First-principles data

crystal; symmetry; case; functional; remark; result; experimental value
thortveitite-type Sc2Ge2O7; -; -; r²SCAN; -; "ρ_calc 4.175 g/cm^3; average nearest-neighbour interatomic distance 1.809 Å; lattice constant a 6.572 Å; b lattice parameter 8.731 Å; lattice parameter c 4.932 Å; β angle of the conventional unit cell 102.6 degrees"; -
Al4SrBaTe4Se4; No. 21; -; HSE06; -; formation enthalpy -1.24 eV per atom; -
InLa4SbSe2; No. 10; -; HSE06; -; formation enthalpy -1.58 eV per atom; -
WSSe; No. 156; P3m1 configuration, 13% heteroatomic pairs; HSE06+D3; -; volume per atom 19.1 A^3/atom; -
Ga2BaB2O7; No. 63; (001)-plane biaxial strain: -4.5%; HSE06; -; "lattice constant a 11.26 Å; b lattice parameter 8.309 Å; lattice parameter c 6.052 Å; ρ_calc 4.814 g/cm^3; average nearest-neighbour interatomic distance 1.615 Å; shortest Ba–neighbor distance in the first coordination shell 2.594 Å"; Ga2BaB2O7 (Cmcm): a = 11.743, b = 8.708, c = 5.804 Å (X-ray powder diffraction, on the paper's own axes)
Mn2Ag2MgO6; No. 148; -; HSE06; -; formation enthalpy -1.44 eV per atom; -
MnO; No. 166; (0001)-plane biaxial strain: -3.6%; GGA-PBEsol; -; "maximum zone-centre vibrational frequency of the computational cell 443.7 1/cm; maximum local spin moment 3.949 Bohr magnetons; E_strain 23.74 meV/atom"; unstrained MnO (AF rB1 (rhombohedrally distorted B1), R-3m): ordered moment 4.45 μB (for Mn)
C14H14Cl2N2OZn; No. 2; 2 GPa; LDA; doubtful; average electron effective mass 6.19 m_e; -
Ag2Ir2Ca3SrN2; No. 69; -; GGA-PBEsol; -; N(E) within ~0.4 eV of EF 0.380 states/eV per atom; -
LuScC3N6; Cm; -; HSE06; -; theoretical VBM–CBM gap 3.19 eV; -
BiIn3Cu4; No. 12; -; r2SCAN+SOC; doubtful: it includes the strain energy of another functional's geometry; energy difference ΔE with respect to the Pmm2 ordered configuration 5.636 meV/atom; -
PbCaK2I6; No. 225; -; SCAN; doubtful; directionally averaged hole effective mass (harmonic mean) 1.084 m_e; -
Al5In2P3Sb4; No. 160; -; PET-OMat-S (machine-learned potential); -; min. optical phonon freq. at Γ (imag. as negative) 26.78 1/cm; -
Pd4V3Ta; No. 2; -; GGA-PBEsol; -; formation enthalpy -0.23 eV per atom; -
CdTa3N; No. 63; -; MACE-MPA-0 (machine-learned potential); -; volume per atom 15.7 A^3/atom; -
AlRuCrHf; No. 216; -; SevenNet-0 (machine-learned potential); -; "shear modulus (VRH average) 40.46 GPa; VRH-averaged elastic modulus E 113.1 GPa; stiffness matrix element C11 224.8 GPa; stiffness matrix element C12 163.1 GPa; stiffness matrix element C44 48.52 GPa; VRH Poisson's ratio 0.397"; -
InScS2; No. 194; (10-10)-plane biaxial strain: +0.5%; GGA-PBEsol; -; "E_strain 0.281 meV/atom; average in-plane stress (tensile positive) 0.590 GPa"; -
Li2MgGeS4; No. 121; using the MgLi2SnS4 cell parameters; HSE06; -; theoretical smallest valence-to-conduction band gap at the same k-point 3.650 eV; -
Si3Ge6C; R3m; -2% uniaxial strain along [0001]; GGA-PBEsol; -; "N(E) within ~0.2 eV of EF 0.076 states/eV per atom; E_strain 4.526 meV/atom; uniaxial stress (+ tensile, − compressive) -3.614 GPa"; -
C2N2O; Cmce; -; optPBE-vdW; -; "energy at which optical absorption first reaches 10 per micrometre 6.243 eV; R(589 nm) 5.927 %; 589 nm refractive index 1.644; optical extinction coefficient at a wavelength of 589 nm 0.000; 193 nm refractive index 2.409; optical extinction coefficient at a wavelength of 193 nm 0.227"; -
Pb2SrTe3; No. 71; -; GGA-PBEsol; -; formation enthalpy -0.81 eV per atom; -
HgNb3Ta2; No. 65; -; HSE06; -; volume per atom 18.1 A^3/atom; -
GaNi2Co; No. 123; -; r²SCAN; -; "N(E) within ~0.2 eV of EF 0.586 states/eV per atom; ⟨vF⟩ 2.855 10⁵ m/s; spin polarization near the Fermi level -62.61 %; maximum local spin moment 1.790 Bohr magnetons"; -
PtCu2Al3; P-3m1; -; MVS; -; theoretical VBM–CBM gap 0.00 eV; -
Ga2Al2Co; No. 12; -; r²SCAN; -; "ρ_calc 5.571 g/cm^3; average nearest-neighbour interatomic distance 2.417 Å; lattice constant a 8.505 Å; b lattice parameter 3.674 Å; lattice parameter c 9.763 Å; β angle of the conventional unit cell 99.50 degrees"; -
V2GaO6; C2/m; -; GGA-PBEsol; -; net magnetic moment μ 0.11 Bohr magnetons per atom; -
Ag2BaGeSe3S; No. 8; (010)-plane biaxial strain: +1.5%; r²SCAN; -; "E_strain 2.330 meV/atom; average in-plane stress (tensile positive) 0.992 GPa"; -
SiSe2; No. 164; -; optB88-vdW; -; incompressibility 39 GPa; -
ZnCN2; P63/mmc; -; r²SCAN; -; theoretical smallest valence-to-conduction band gap at the same k-point 2.298 eV; -
W2CrMo; P4/mmm; -; GGA-PBEsol; without LO-TO splitting; maximum zone-center phonon frequency (no LO-TO splitting) 294 1/cm; -
ordered Na0.8Cs0.2H; No. 166; -; PET-MAD-S 1.6 (machine-learned potential); without LO-TO splitting; maximum zone-center phonon frequency (no LO-TO splitting) 889 1/cm; -
C14H4S12; No. 2; (010)-plane biaxial strain: +2.4%; N12-SX; -; theoretical smallest valence-to-conduction band gap at the same k-point 2.198 eV; -